First-principles data

r²SCAN+rVV10 gives BaLaCuTeSeS (No. 62) a calculated band gap of 1.0 eV.

hybrid DFT (HSE06) predicts that rubidium magnesium zinc phosphide (Rb2MgZnP2) (No. 72) has a calculated band gap of 1.8 eV.

hybrid DFT (HSE06) predicts that cesium magnesium fluoride (Cs2MgF4) (No. 139) has a calculated band gap of 8.4 eV.

hybrid DFT (HSE06) gives RbSbH2Br8 (No. 2) a calculated band gap of 2.0 eV.

r²SCAN+U predicts that andremeyerite BaFe2Si2O7 has a calculated band gap of 2.8 eV.

hybrid DFT (HSE06) gives Sr8Rh3IrO16 (I-4) a calculated band gap of 0.3 eV.

hybrid DFT (HSE06) predicts that ordered MgTe0.5Se0.5 (No. 156) has a calculated band gap of 2.7 eV.

hybrid DFT (HSE06) predicts that francium lithium aluminum arsenide (Fr2LiAlAs2) (No. 72) has a calculated band gap of 1.7 eV.

hybrid DFT (HSE06) predicts that sodium indium tin bromide (NaInSn2Br6) (No. 1) has a calculated band gap of 3.1 eV.

hybrid DFT (HSE06) gives Ce3O4Te (No. 123) a calculated band gap of 0.4 eV.

DFT (r2SCAN) gives strontium indium titanium oxide (Sr3InTi2O9) (No. 164) a calculated band gap of 0.0 eV.

hybrid DFT (HSE06) gives calcium cobalt oxide (Ca3Co4O9) (No. 1) a calculated band gap of 2.9 eV.

hybrid DFT (HSE06) gives Na2Rh2GeSe6 (C2/m) a calculated band gap of 1.9 eV.

hybrid DFT (HSE06) predicts that indium titanium telluride (InTiTe2) (No. 160) has a calculated band gap of 0.0 eV.

r²SCAN+rVV10 gives TbYH2I4 (P-6m2) (remark: 4f levels left out) a calculated band gap of 3.2 eV.

hybrid DFT (HSE06) predicts that Cu3MnSe2S2 (C2) has a calculated band gap of 0.0 eV.

hybrid DFT (HSE06) gives magnesium platinum telluride (MgPtTe) (No. 216) a calculated band gap of 0.0 eV.

DFT (r2SCAN) predicts that the V-Mo-Ru compound V2MoRu (No. 225) has a calculated band gap of 0.0 eV.

hybrid DFT (HSE06) predicts that lanthanum yttrium selenide (La3YSe6) (No. 148) has a calculated band gap of 3.2 eV.

hybrid DFT (HSE06) predicts that rubidium manganese bromide (Rb3Mn2Br7) (No. 139) has a calculated band gap of 4.5 eV.

DFT (r2SCAN) predicts that tetragonal Heusler Pt2MnGa has a calculated band gap of 0.0 eV.

hybrid DFT (HSE06) predicts that gamma′-vanadium pentoxide has a calculated band gap of 3.0 eV. When V2O5 (layered bulk V2O5, Pmmn) is measured, the optical gap is 2.35 eV (optical measurement from earlier literature).

hybrid DFT (HSE06) gives barium indium antimonide (Ba3In2Sb4) (No. 58) a calculated band gap of 0.5 eV.

hybrid DFT (HSE06) gives sodium thallium technetium bromide (NaTlTcBr6) (No. 163) a calculated band gap of 2.0 eV.

hybrid DFT (HSE06) predicts that SnOF2 (Pca21) has a calculated band gap of 4.2 eV.

hybrid DFT (HSE06) predicts that lutetium tritelluride (No. 63) has a calculated band gap of 0.0 eV.

hybrid DFT (HSE06) gives Cs3Ac2NpS6 (C2/m) a calculated band gap of 2.2 eV.

DFT (r2SCAN) gives Zr5TaSi4 (P4/m) a calculated band gap of 0.0 eV.

r²SCAN+rVV10 gives BaSb2S4 (No. 9) a calculated band gap of 2.0 eV.

hybrid DFT (HSE06) predicts that Y6IrO12 (R-3) has a calculated band gap of 2.2 eV.

DFT (r2SCAN) gives Sc3Au2Zn (P-3m1) a calculated band gap of 0.0 eV.

hybrid DFT (HSE06) predicts that Ac(NO3)2Br (No. 15) has a calculated band gap of 4.4 eV.